1. Mn4Co5 [I4/mmm, #139], +1.2% uniaxial strain along [100]: DFT (PBEsol) average volume per atom 11 A^3/atom
2. ordered Mg0.4Cd0.4Zn0.2Se [R3m, #160]: DFT (r2SCAN) average volume per atom 21 A^3/atom
3. WAl5 [R32, #155]: DFT (r2SCAN) average volume per atom 15 A^3/atom
4. ZrTiN2 [Cm]: SevenNet-0 (machine-learned potential) average volume per atom 11 A^3/atom
5. Mg2ZrPbO6 [R3]: DFT (PBEsol) average volume per atom 12 A^3/atom
6. PdCoNi2Ge2 [P-6m2]: DFT (r2SCAN) average volume per atom 12 A^3/atom
7. Co5PdNi2 [R3m, #160], at 15 GPa: MACE-MPA-0 (machine-learned potential) average volume per atom 11 A^3/atom
8. Fe7Si2O12 [C2/c, #15]: DFT (LDA) average volume per atom 10 A^3/atom
9. LaCuInGa2 [Imm2, #44]: DFT (PBEsol) average volume per atom 20 A^3/atom
10. 211 MAX phase Ta2AlC: MACE-MPA-0 (machine-learned potential) average volume per atom 14 A^3/atom
11. Pb4GaTaO8 [Cmmm], at 2 GPa: PET-MAD-S 1.6 (machine-learned potential) average volume per atom 14 A^3/atom
12. LiNi5 [P-62m]: DFT (r2SCAN) average volume per atom 11 A^3/atom
13. PbZnTe2 [P3m1, #156]: DFT (r2SCAN) average volume per atom 36 A^3/atom
14. VCo3 [P63/mmc], -3% biaxial strain in the (0001) plane: DFT (r2SCAN) average volume per atom 10 A^3/atom [expt.: unstrained VCo3 (P6/mmm): volume = 11.21 Å³/atom (diffraction)]
15. villiaumite (NaF): DFT (PBEsol) average volume per atom 12 A^3/atom [expt.: volume = 12.44 Å³/atom (303 K, diffraction)]
16. Zr3Pt2Si4 [C2/m, #12], +0.75% biaxial strain in the (010) plane: DFT (r2SCAN) average volume per atom 17 A^3/atom
17. Al4P3Bi [I-42m, #121]: PET-OMAD-S (machine-learned potential) average volume per atom 23 A^3/atom
18. ordered NiTe0.5Se1.5 [C2/m, #12]: r2SCAN+D3(BJ) average volume per atom 19 A^3/atom
19. C10H10Br4N2Pt [C2/m]: HSE06+D3 average volume per atom 13 A^3/atom
20. ordered Ga0.4Sc0.6N [C2/m, #12], +2% biaxial strain in the (010) plane: PET-OMat-S (machine-learned potential) average volume per atom 11 A^3/atom
21. SrPd5 [F-43m]: PET-OMat-S (machine-learned potential) average volume per atom 18 A^3/atom [expt.: SrPd5 (P6/mmm): volume = 18.66 Å³/atom (diffraction)]
22. Fe3CoPtNi7 [Pmmm], +0.5% biaxial strain in the (001) plane: DFT (PBEsol) average volume per atom 11 A^3/atom
23. AgCu5 [R32, #155]: r2SCAN+rVV10 average volume per atom 12 A^3/atom
24. W4PtGaS8 [F-43m]: DFT (PBEsol) average volume per atom 18 A^3/atom
25. ZrTe5 [Cmcm, #63]: MACE-MPA-0+D3(BJ) (machine-learned potential) average volume per atom 33 A^3/atom
26. SrTa2O6 [P4/mmm], -1% biaxial strain in the (001) plane: hybrid DFT (HSE06) average volume per atom 13 A^3/atom [expt.: unstrained SrTa2O6 (Pnma): volume = 13.12 Å³/atom (diffraction)]
27. Mg4Zn2S3Te3 [P3m1], at 3 GPa: SOGGA average volume per atom 24 A^3/atom
28. Hf3MnPd12 [P4/mmm, #123]: DFT (r2SCAN) average volume per atom 16 A^3/atom
29. Ca2ScSbO6 [P4/mmm, #123]: DFT (r2SCAN) average volume per atom 13 A^3/atom
30. CO2 [Pbcn], at 2 GPa: HSE06+D3 average volume per atom 13 A^3/atom [expt.: CO2 (Pa-3) at ambient pressure: volume = 14.82 Å³/atom (150 K, diffraction)]
31. BeZnTe2 [Pm, #6]: DFT (r2SCAN) average volume per atom 26 A^3/atom
32. V4Pd5Pt3 [C2, #5]: PET-OMat-S (machine-learned potential) average volume per atom 15 A^3/atom